Simulation summary

MgGaBO₄ (space group I4̄, tetragonal)
functional: r2SCAN meta-GGA
calculated direct gap Eg^dir: 5.08 eV

beta-PtO2 (space group Pnnm)
functional: DFT (PBE)
shear modulus of elasticity: 90 GPa
Young's modulus (Y): 235 GPa

K₃CuMn₂Te₄ (space group Cm, monoclinic)
functional: r2SCAN meta-GGA
net magnetization: 0.00 μB per atom

Cs₂LiCrF₆ (space group Fm3̄m, cubic)
functional: r²SCAN+U
volumetric mass density: 4.68 g/cm3

AgFeSiO4 (space group I-4)
functional: r²SCAN+rVV10
E_form: -1.87 eV per atom

SbI₃Cl₆ (space group C2/m, monoclinic)
functional: HSEsol
E_form: -0.49 eV per atom

VO (space group P3m1, trigonal)
functional: r²SCAN+U
atomic volume: 10.1 Å^3/atom
observed: VO (Fm-3m): volume 8.57 Å³/atom (diffraction)

AuTl₂ (space group Pnma, orthorhombic)
functional: r2SCAN meta-GGA
E_form: -0.03 eV per atom

Y₃CBr₃ (space group R3̄, rhombohedral)
functional: r²SCAN+rVV10
volumetric mass density: 4.80 g/cm3
formation energy ΔEcp relative to the most competing phases: 36 meV/atom
cohesive energy: 5.12 eV per atom
Fermi-level density of states: 0.34 per eV per atom

NaAlGeSe₄ (space group I4̄, tetragonal)
functional: G₀W₀@r²SCAN
lowest direct QP gap from one-shot GW starting from r2SCAN: 3.57 eV
smallest vertical gap minus band gap by single-shot GW on r2SCAN orbitals: 0.06 eV

Au₄In₇ (space group P4̄3m, cubic)
functional: r2SCAN meta-GGA
E_form: -0.22 eV per atom

CuMn₂F₆ (space group P321, trigonal)
functional: r2SCAN meta-GGA
volumetric mass density: 4.33 g/cm3
cohesive energy: 4.25 eV per atom

Na2LiScBi2 (space group P-4m2)
functional: HSE06 hybrid DFT
calculated direct gap Eg^dir: 2.13 eV
calculated energy gap including spin-orbit interaction: 1.12 eV

CaCuAs (space group P6₃/mmc, hexagonal), compare: mixture
functional: RPBE
volume V from the Hammer–Hansen–Nørskov functional (RPBE): 21.08 Å^3/atom
RPBE formation energy: -0.771 eV per atom

Rb₂NaMnCl₆ (space group I4/mmm, tetragonal)
functional: r²SCAN+U+rVV10
atomic volume: 25.9 Å^3/atom

Ba₂CrOsO₆ (space group P6₃mc, hexagonal), double counting: following, kelvin: 600
functional: PBEsol+DMFT at 600 K
relative DMFT spectral weight of the magnetic ions at the poorer gap edge (taken as 0 for no gap or a gap set by a wide band): 0.0 %